TaPd2 intermetallic (space group Immm), +3.6% biaxial strain in the (001) plane | optPBE-vdW | V/N: 16.7 Å³ per atom [expt.: unstrained TaPd2 (Immm): volume 15.36 Å³/atom (diffraction)]
RuCo2Ag intermetallic (space group P3m1), at 9 GPa | PBEsol (remark: without LO-TO splitting) | highest Γ-point phonon frequency: 336 cm-1
K2PbBr4 (potassium lead bromide) (space group C2/m) | HSE06 | calculated energy band gap: 3.75 eV
NaGaTe2 (sodium gallium telluride) (space group I-42d) | TPSSh | calculated energy band gap: 2.18 eV
NaGaO2 (sodium gallium oxide) (space group R-3m) | PET-OMat-S (machine-learned potential) | lowest zone-center optical phonon frequency (negative if imaginary): 162.2 cm-1
kesterite-type Cu2ZnSnS4, -3% uniaxial strain along [001] | PBEsol (remark: doubtful: differences from other cells or methods may come from unequal k-meshes, smearings or other settings) | directionally averaged lattice thermal conductivity κ_L at 300 K: 12.46 W/m-K | κ_L perpendicular to c at 300 K: 12.81 W/m-K | phonon thermal conductivity along the c-axis at 300 K: 11.77 W/m-K | average κ_L at 300 K (isotopically pure): 12.72 W/m-K [expt.: unstrained Cu2ZnSnS4 (I-4): thermal conductivity 5.1 W/(m K) (single crystal, 295 K, 3-omega method)]
LuTi2TaO8 (space group I-4m2) | r2SCAN+D3(BJ)-ATM (remark: doubtful: it includes the strain energy of another functional's geometry) | formation energy per atom: -3.30 eV/atom
SnGeTe2 (space group Pm) | LDA (remark: doubtful: it includes the strain energy of another functional's geometry) | energy relative to the composition-weighted average of GeTe and SnTe in their P3m1 forms: 7.081 meV atom⁻¹